Calculated properties

| crystal | symmetry | system | method | remark | result | observed |
|---|---|---|---|---|---|---|
| Ba3NiO4 | R-3c | - | LDA+U | - | highest spin moment of any atom 1.438 Bohr magnetons | - |
| CoFeRhSi | #216 | uniaxial [001] strain of -2% | hybrid DFT (HSE06) | - | DOS within ~0.2 eV of EF 0.128 states/eV per atom; spin polarization P close to the Fermi level 89.02 %; highest spin moment of any atom 3.548 Bohr magnetons; energy relative to the unstrained structure 2.997 meV per atom; tension-positive uniaxial stress -4.197 GPa | - |
| BaInIrZn | #160 | - | r2SCAN+rVV10 | doubtful: it includes the strain energy of another functional's geometry | heat of formation -0.35 eV atom⁻¹ | - |
| InAl4N2As3 | I-4m2 | - | rVV10 | - | calculated band gap Eg 0.00 eV | - |
| Br6In2KSc | #146 | - | PET-OMat-S (machine-learned potential) | - | elastic modulus C44 5.22 GPa; isotropic Poisson ratio (VRH) 0.378; longitudinal sound velocity vl (polycrystalline) 2.138 km s⁻¹; vt (polycrystal) 0.946 km s⁻¹; elastic-constant Debye temperature TD 94.67 K | - |
| delafossite CoO2Pd | #166 | biaxially strained by -1.2% in the (0001) plane | DFT (PBEsol) | - | DOS within ~0.2 eV of EF 0.161 states/eV per atom; average Fermi velocity 5.293 10⁵ m/s; energy relative to the unstrained structure 3.603 meV per atom; avg. in-plane stress (+ = tension) -4.928 GPa | - |
| AlHKSb | #160 | biaxially strained by +2% in the (0001) plane | DFT (r2SCAN) | - | lowest ω_opt(Γ) (< 0 if imaginary) 81.18 cm^-1; ⟨ε∞⟩ 6.179; directionally averaged long-wavelength refractive index 2.486; double refraction (ne − no) -0.676 | - |
| Pt5Zn | Cmmm | - | MACE-MPA-0 (machine-learned potential) | - | shear modulus (VRH average) 66.71 GPa; E_VRH 182.1 GPa; isotropic Poisson ratio (VRH) 0.365; longitudinal sound velocity vl (polycrystalline) 4.078 km s⁻¹; vt (polycrystal) 1.881 km s⁻¹; elastic-constant Debye temperature TD 254.2 K | - |
| AgZn3 | #65 | - | hybrid DFT (HSE06) | - | calculated band gap Eg 0.00 eV | Ag0.25Zn0.75 (alloy, P63/mmc): band gap 0 eV (a metal, no gap) |
| Ni2P2Sm | #69 | biaxially strained by +1% in the (001) plane | PBEsol+DMFT | - | largest long-lived d-shell local moment in the paramagnetic state 0.043 Bohr magnetons; maximum short-time (τ = 0) d-shell moment 0.972 Bohr magnetons; mass enhancement factor 1.155 | - |
| LaScZn4 | P6/mmm | - | SevenNet-0 (machine-learned potential) | - | incompressibility 61 GPa | - |
| manganese mononitride (MnN) | #139 | - | vdW-DF-cx | - | DOS within ~0.4 eV of EF 0.535 states/eV per atom; highest spin moment of any atom 2.947 Bohr magnetons | MnN (theta-MnN, tetragonally distorted NaCl type, I4/mmm): ordered moment 3.3 μB (for Mn, 300 K, neutron powder diffraction) |
| CoNi5 | P4/mmm | -0.8% uniaxial strain along [110] | HSE03 | - | mean atomic volume 11.1 Å3/atom | - |
| O4Zn2Zr | #55 | - | DFT (PBEsol) | - | orientationally averaged effective hole mass (harmonic average) 1.495 mₑ; shear modulus (VRH average) 58.34 GPa; E_VRH 156.7 GPa; isotropic Poisson ratio (VRH) 0.343; longitudinal sound velocity vl (polycrystalline) 6.497 km s⁻¹ | - |
| vanadium diselenide (VSe2) | #160 | - | DFT-LDA | - | magnetic moment 0.18 μ_B/atom | - |
| Nb7Cr | Cmmm | - | DFT (PBEsol) | - | incompressibility 188 GPa | - |
| CoNb2 | #140 | - | AM05 | - | DOS within ~0.2 eV of EF 0.897 states/eV per atom | - |
| I2MgZn | #194 | - | hybrid DFT (HSE06) | - | calculated band gap Eg 2.55 eV | - |
| V3Mo2 | Fmmm | - | r2SCAN-L | - | DOS within ~0.4 eV of EF 1.121 states/eV per atom | - |
| MgPb5SSe5 | #10 | biaxially strained by +3% in the (001) plane | DFT (r2SCAN) | - | mean atomic volume 28.4 Å3/atom | - |
| BaLiNaO4Sn | #82 | - | DFT (PBEsol) | - | average electron effective mass 0.41 mₑ | - |
| Cd2MgO6W | #146 | at a pressure of 7.5 GPa | MACE-MPA-0+D3(BJ) (machine-learned potential) | - | mean atomic volume 11.3 Å3/atom | - |
| GdSSn | #129 | - | DFT (r2SCAN) | - | magnetic moment 2.35 μ_B/atom | - |
| 3R beta-CuCNS | R3m | -1% uniaxial strain along [11-20] | DFT (PBEsol) | - | lowest ω_opt(Γ) (< 0 if imaginary) 129.6 cm^-1; ⟨ε∞⟩ 5.070; directionally averaged long-wavelength refractive index 2.252 | - |